* PdCu4 [I4/m, no. 87]: AM05 ΔHf -0.07 eV/atom
* K3YNb2O8 [P-3m1, no. 164]: PBEsol ΔHf -2.65 eV/atom
* Li2BaTe2 [I4/mmm, no. 139]: MACE-MPA-0 (machine-learned potential) ΔHf -1.32 eV/atom
* NaCdP [P63/mmc, no. 194]: r2SCAN ΔHf -0.39 eV/atom
* Rh2PtIn [P4/mmm, no. 123]: r2SCAN ΔHf -0.28 eV/atom
* WMo5C6 [P-6m2, no. 187]: r2SCAN ΔHf -0.22 eV/atom
* KCdSbI5Br [P1, no. 1]: r2SCAN ΔHf -0.98 eV/atom
* CsAg2I3 [Immm]: SevenNet-0+D3(BJ) (machine-learned potential) ΔHf -0.89 eV/atom
* Au3In [P63/mmc, no. 194]: PBEsol ΔHf -0.13 eV/atom
* PtNiCuAl3 [Amm2, no. 38]: r²SCAN+rVV10 ΔHf -0.51 eV/atom
* Hg3S2Se [P-4m2]: PET-OMat-S (machine-learned potential) ΔHf -0.14 eV/atom
* Cs3KAuCl3 [P4/mmm]: BEEF-vdW ΔHf -1.70 eV/atom
* Ir2InPb [P4/mmm, no. 123]: r2SCAN ΔHf 0.22 eV/atom
* In2Al2PSb2As [Pmm2, no. 25]: PBEsol+D3(BJ)+SOC ΔHf -0.10 eV/atom
* CsLi2As [Pmmn, no. 59]: LDA ΔHf -0.64 eV/atom
* SrCu2GeP [I4mm]: r2SCAN ΔHf -0.54 eV/atom
* NiPdAu2Sn8 [I4/mmm, no. 139]: SevenNet-l3i5 (machine-learned potential) ΔHf -0.20 eV/atom
* MgCdZn2S4 [P-42m, no. 111]: PBEsol ΔHf -0.92 eV/atom
* CuIn2SbSe2 [I-4m2, no. 119]: PBEsol ΔHf -0.24 eV/atom
* Zr2MgAl [Pmmm, no. 47]: SCAN ΔHf -0.22 eV/atom
* BaSi2 [I41/amd]: PBEsol ΔHf -0.41 eV/atom; vs experiment: BaSi2 (Pnma): formation enthalpy = -140 kJ/mol (powder, Knudsen effusion vapour pressures)
* Co2AlGe [P4/mmm, no. 123]: HSE06 ΔHf -0.29 eV/atom
* HfZr2O [Cmmm, no. 65]: HSE06 ΔHf -1.43 eV/atom
* YIn4N5 [I-4m2, no. 119]: r²SCAN+D3(BJ)-ATM ΔHf -0.42 eV/atom
* AuPO4 [I-4]: RPA@r²SCAN ΔHf -1.27 eV/atom
* WMoGe4 [C2/m, no. 12]: r2SCAN ΔHf 0.01 eV/atom
* NbZnPt2 [P4/mmm]: r2SCAN ΔHf -0.41 eV/atom
* Hg2Al [P21/m, no. 11]: HSE06 (remark: doubtful: it relaxed to a cell whose proportions differ from the given one's by over 8%) ΔHf 0.09 eV/atom
* Ir2Ag5 [C2/m]: PBEsol ΔHf 0.35 eV/atom
* Sc4In2N [I4/mmm]: HSE06 (remark: doubtful: it includes the strain energy of another functional's geometry) ΔHf -0.90 eV/atom
* Be4Te3S [Pm, no. 6]: MACE-MPA-0+D3(BJ) (machine-learned potential) ΔHf -0.37 eV/atom
* Ba3Sr3As4P2 [P-62m, no. 189]: LDA (remark: doubtful: it includes the strain energy of another functional's geometry) ΔHf -1.17 eV/atom